{"formula": "Be1 Cl1 F1", "sg": "I-4", "xc": "r²SCAN", "crystallographic density Dx [g/cc]": 1.98, "energy above the convex hull of competing phases [meV atom⁻¹]": 24, "cohesive energy per atom [eV/atom]": 4.52}
{"formula": "half-Heusler LiAlSn", "xc": "GGA-PBE", "magnetic moment per atom [μ_B/atom]": 0.00}
{"formula": "Rb2NbBr6Cl", "sg": "Fd-3m", "case": "no spin", "xc": "r²SCAN", "calculated lowest direct bandgap [eV]": 1.81}
{"formula": "Ba1 Hf2 O6 Sr1", "sg": "Pmma", "xc": "r²SCAN+rVV10", "volume per atom [A^3/atom]": 14.0}
{"formula": "Br1 Cl2 Fe1", "sg": "C2/m", "xc": "r²SCAN+rVV10", "crystallographic density Dx [g/cc]": 3.52, "energy above the convex hull of competing phases [meV atom⁻¹]": 0, "cohesive energy per atom [eV/atom]": 3.25}
{"formula": "Cr2 O5 P1", "sg": "C2/c", "xc": "r²SCAN+U", "maximum local moment m_max [μB]": 3.09, "saturation magnetisation μ_0M_s [T]": 0.00, "ferromagnetic stabilization energy relative to the lowest competing magnetic order [meV per magnetic atom]": -111}
{"formula": "Bi1 Fe1 K1 La1 O6", "sg": "P2_1", "xc": "r²SCAN+U", "volume per atom [A^3/atom]": 13.3}
{"formula": "Be1 Mn1 Ni1", "sg": "P6_3/mmc", "xc": "r²SCAN", "E_form [eV/atom]": -0.21}
{"formula": "Cu3 Te3 Y1", "sg": "R-3", "experiment": "Cu3 Te3 Y1 (trigonal, P-3): band gap 0.72 eV (thermal gap from conductivity)", "xc": "HSE", "calculated lowest direct bandgap [eV]": 1.79}
{"formula": "Hf2Al3C4", "sg": "P63/mmc", "xc": "GGA-PBE", "compression modulus [GPa]": 195}
{"formula": "V2O3", "sg": "Ia-3", "experiment": "ordered moment 0.71 μB (cubic bixbyite, for V, 4 K, neutron powder diffraction)", "xc": "r²SCAN", "remark": "the magnetic order is undecided", "maximum local moment m_max [μB]": 1.65, "saturation magnetisation μ_0M_s [T]": 0.91, "magnitude of the spin polarization at the Fermi level [%]": 100, "ferromagnetic stabilization energy relative to the lowest competing magnetic order [meV per magnetic atom]": 3}
{"formula": "Eu2 O2 S1", "sg": "P-3m1", "xc": "r²SCAN", "E_form [eV/atom]": -2.84}